evGW@r2SCAN gives rock-salt MgS a calculated electronic band gap of 5.03 eV.

r2SCAN+D3(BJ) gives monoclinic C₁₀H₄F₃NO₂S in P2₁/c (under 8 GPa) an average volume per atom of 8.5 Å3/atom. Experiment gives C10H4F3NO2S (P21/c) at ambient pressure a volume of 11.35 Å³/atom (120 K, diffraction).

GGA-PBEsol predicts that RhAgPtNiAl4 in Pmmm has a K0 of 169 GPa.

GGA-PBEsol predicts that tetragonal VFe₂Al in P4/mmm has a softest optical mode frequency at q = 0 (negative if unstable) of 185.3 cm-1.

HSE06 hybrid DFT predicts that orthorhombic TiSn₃O₈ in Immm ((001) biaxial strain, ε = +1%) has a calculated electronic band gap of 3.63 eV.

PBEsol+DMFT gives monoclinic Ti₃Pt₅ in P2/m a highest long-lived on-site d-electron moment in the paramagnetic (PM) phase of 0.406 Bohr magnetons, a maximum short-time (τ = 0) d-shell moment of 1.607 Bohr magnetons and a ratio of the quasiparticle effective mass to the band mass of 1.274.

GGA-PBEsol gives tetragonal MnIrCoAl in P4/nmm an average volume per atom of 12.5 Å3/atom.

r2SCAN meta-GGA predicts that trigonal CoNi₄Ru₂Al₄ in P3m1 has a magnetization M of 0.31 μB per atom.

HISS predicts that orthorhombic V₄O₉ in Pnma (ε = +1.5% along [010], all other strain components zero) has a magnetization M of 0.15 μB per atom.

GGA-PBEsol predicts that YFeTl5 in I4/mmm has a magnetization M of 0.00 μB per atom.

r2SCAN meta-GGA gives tetragonal Hf₈V in I4/mmm a DOS near EF (about ±0.2 eV) of 1.465 states/eV per atom.

HSE06 hybrid DFT gives tetragonal CoOF in P4₁2₁2 (parallel (FM) spin order) a largest local magnetic moment (spin contribution) of 1.735 Bohr magnetons.

SevenNet-0 (machine-learned potential) gives Ga5N2P2Sb in R3m an average volume per atom of 18.9 Å3/atom.

r2SCAN meta-GGA predicts that Co4AgRu5 in P4/mmm (remark: doubtful) has an average volume per atom of 12.9 Å3/atom.

r2SCAN meta-GGA gives tetragonal TaPd₅Zn₄ in P4/mmm a cell length a of 2.859 Å, a lattice parameter c of 17.57 Å, a crystal density of 11.27 g/cc and a mean distance to the closest neighbouring atom of 2.659 Å.

r2SCAN meta-GGA predicts that trigonal ZnO in P3m1 (remark: doubtful: two programs disagree under PBEsol) has a 50th-percentile optical transition energy of 7.958 eV.